| formula | space group | system | method | remark | volume [Å³/atom] | experiment |
|---|---|---|---|---|---|---|
| RbC8 (rubidium graphite) | P6/mmm, No. 191 | -2% (0001) biaxial strain | DFT-PBE | - | 13.8 | - |
| HfZrTiN3 | P3m1, No. 156 | [11-20] axis strained uniaxially by +0.8% | DFT-PBEsol | - | 10.9 | - |
| HfZrTi2Se8 | Pmm2, No. 25 | +1% (001) biaxial strain | DFT-PBEsol | - | 23.7 | - |
| cubic perovskite strontium titanium oxide | - | -4.5% (001) biaxial strain | LAK | - | 11.5 | unstrained SrTiO3 (Pm-3m): volume = 11.91 Å³/atom (diffraction) |
| CoAl (cobalt aluminide) | P2_13, No. 198 | [001] axis strained uniaxially by +1% | DFT-PBE | - | 12.1 | - |
| Ni3Cu3Sn2 | Amm2, No. 38 | -1.5% (001) biaxial strain | DFT-PBE | - | 13.6 | - |
| L12 LuGa3 | - | - | DFT-PBEsol | - | 17.8 | volume = 18.11 Å³/atom (diffraction) |
| CsMgFeF6 | Imma, No. 74 | - | PBE+U | - | 16.1 | - |
| L11 NiCu | - | -2% (0001) biaxial strain | EAM (force field) | - | 11.1 | - |
| LiNbSe3 | R-3c, No. 167 | external pressure of 1 GPa | DFT-PBEsol | - | 21.7 | - |
| KV4Ni3O12 | R-3, No. 148 | - | PBE+U | - | 10.3 | - |
| TiWO5 | Pmn2_1, No. 31 | +0.5% (010) biaxial strain | DFT-PBEsol | - | 13.1 | - |
| MoRu | Pm-3m | - | vdW-DF-cx | doubtful | 14.8 | - |
| WP | P-6m2 | +1% uniaxial strain along [11-20] | rVV10 | - | 15.1 | unstrained WP (Pnma): volume = 14.39 Å³/atom (diffraction) |
| CrMoO6 | P4mm, No. 99 | - | PW91 | doubtful: it relaxed to a cell whose proportions differ from the given one's by over 8% | 15.0 | - |
| Li2PbNAs | P4/mmm, No. 123 | - | rSCAN | - | 16.0 | - |